Computed values

With HSE, we obtain for intermetallic YZnSn (P6_3/mmc, hexagonal) a density of states within about 0.2 eV of the Fermi level of 0.410 states/eV per atom.
Calculations on intermetallic HfTiAl (P6_3/mmc, hexagonal) with RPA@r2SCAN yield a formation energy of -0.24 eV per atom.
With HSE06+D3(BJ), we obtain for α-elemental nitrogen (Pa-3, cubic) (-2.4% uniaxial strain along [110]) a mean electron effective mass of 1.51 electron masses.
Calculations on Cd4Cu2S5O (C2/m) (at 10 GPa) with GGA-PBEsol yield a volume of 16.0 Å³ per atom.
With GGA-PBEsol, we obtain for NbVRu3Si2 (R3m) a formation energy of -0.56 eV per atom.
Calculations on Pb3In2Zn2P4 (P-3m1) with OFR2 (remark: doubtful: it includes the strain energy of another functional's geometry) yield a formation energy of -0.11 eV per atom.
With SCAN, we obtain for Mg4CdBeS6 (P2/m) a hole mass (harmonic mean over directions) of 0.689 m_e.
Calculations on OsO4 (osmium tetraoxide) (I-42m, tetragonal) with sX-LDA yield a volume of 14.5 Å³ per atom. Experimentally, OsO4 (C2) has a volume of 16.43 Å³/atom (diffraction).
Calculations on Y6CAs2S3 (C2/m, monoclinic) with r²SCAN yield a volume of 21.8 Å³ per atom.
Calculations on Cu3Au-type Pd3Sn with r²SCAN (remark: doubtful: two programs disagree under PBEsol) yield a refractive index at 193 nm of 1.444.
With r²SCAN, we obtain for Al6N5Sb (R3, rhombohedral) a hole mass (harmonic mean over directions) of 0.782 m_e, a shear modulus (Hill average) of 80.43 GPa, a Young's modulus (Hill average) of 204.8 GPa, an elastic constant C11 of 264.8 GPa and an elastic constant C12 of 101.3 GPa.
With GGA-PBEsol, we obtain for Ga2Al2PAs3 (P3m1) (-1% uniaxial strain along [0001]) a hole mass (harmonic mean over directions) of 0.201 m_e, an energy relative to the unstrained cell of 0.999 meV/atom and a uniaxial stress, positive in tension of -1.449 GPa.
With r²SCAN, we obtain for potassium scandium thallium chloride (K2ScTlCl6) (R3, rhombohedral) (R3 order with 20% unlike pairs) a calculated band gap of 3.91 eV.
With BLYP, we obtain for intermetallic Mg2Au2Ga (Immm, orthorhombic) (+3% biaxial strain in the (010) plane) (remark: doubtful: it relaxed to a cell whose proportions differ from the given one's by over 8%) a density of states within about 0.2 eV of the Fermi level of 0.299 states/eV per atom, an energy relative to the unstrained cell of 2.864 meV/atom and a mean in-plane stress, positive in tension of 1.143 GPa.
Calculations on intermetallic Mo3Al (Fm-3m, cubic) (on the lattice of Fe3Al) with vdW-DF-cx yield a calculated band gap of 0.00 eV. In the lab, unstrained Mo3Al (Pm-3n) shows a band gap of 0 eV (a metal, no gap).
Calculations on Fe2Pt (P-3m1) (at 5 GPa) with optB86b-vdW yield a net magnetic moment of 1.99 μB per atom.
With HSE, we obtain for Ga4InAs2Sb3 (Imm2, orthorhombic) a calculated band gap of 0.48 eV.
With TASK, we obtain for barium cobalt copper nitride (Ba2CoCuN2) (Pmmm, orthorhombic) a net magnetic moment of 0.00 μB per atom.
Calculations on yttrium scandium indium nitride (YSc4InN6) (P3m1, trigonal) with GGA-PBEsol yield a mean electron effective mass of 0.33 electron masses.
Calculations on potassium gold selenide (KAuSe) (P4/nmm, tetragonal) with GGA-PBEsol yield a volume of 25.1 Å³ per atom. Experiment gives KAuSe (Cmcm) a volume of 29.27 Å³/atom (diffraction).
Calculations on BN (boron nitride) (Fmm2, orthorhombic) (+3% shear strain between [100] and [010]) with GFN1-xTB (tight binding) yield a mean electron effective mass of 0.94 electron masses.
With WC, we obtain for intermetallic Nb5MoPt4 (P4/mmm, tetragonal) (remark: doubtful: it includes the strain energy of another functional's geometry) a formation energy of -0.39 eV per atom.
With GGA-PBEsol, we obtain for MoSn4 (I-42m) a volume of 23.5 Å³ per atom.
Calculations on Li2SrGeSe4 (I-42m, tetragonal) with AM05 yield a calculated band gap of 1.22 eV.
With r²SCAN, we obtain for CsNaBi2Ti4O12 (Amm2, orthorhombic) (-0.5% biaxial strain in the (001) plane) (remark: doubtful) a mean electron effective mass of 0.79 electron masses.
Calculations on NaLi2AcP2 (P-3m1) with HSE12 yield an onset of strong absorption (10 per μm) of 2.307 eV, a reflectance at 589 nm of 30.41 %, a refractive index at 589 nm of 3.455, an extinction coefficient at 589 nm of 0.113, a refractive index at 193 nm of 2.277 and an extinction coefficient at 193 nm of 2.496.
With MACE-MPA-0 (machine-learned potential), we obtain for intermetallic TiNbMo5 (Fmm2, orthorhombic) (-1% uniaxial strain along [010]) a volume of 16.1 Å³ per atom.
Calculations on magnesium chromium fluoride (MgCrF5) (C2/c, monoclinic) with AK13 yield a largest spin moment on one atom of 2.910 μB.
Calculations on VMo3S7Se (Cm) (on the lattice of TaMo3S7Se) with rVV10 yield a density of states within about 0.4 eV of the Fermi level of 0.336 states/eV per atom.
With GGA-PBEsol, we obtain for intermetallic Y4Ir3Au (P4/mmm, tetragonal) (+1% uniaxial strain along [100]) an energy relative to the unstrained cell of 0.585 meV/atom and a uniaxial stress, positive in tension of 0.565 GPa.
Calculations on Li4SnS4 (lithium orthothiostannate) (I-42m, tetragonal) with WC yield a hole mass (harmonic mean over directions) of 1.182 m_e, a shear modulus (Hill average) of 9.60 GPa, a Young's modulus (Hill average) of 24.68 GPa, an elastic constant C11 of 53.89 GPa and an elastic constant C12 of 16.51 GPa.
With PET-OMAD-S (machine-learned potential), we obtain for CSi4 (I41/amd) a volume of 15.6 Å³ per atom.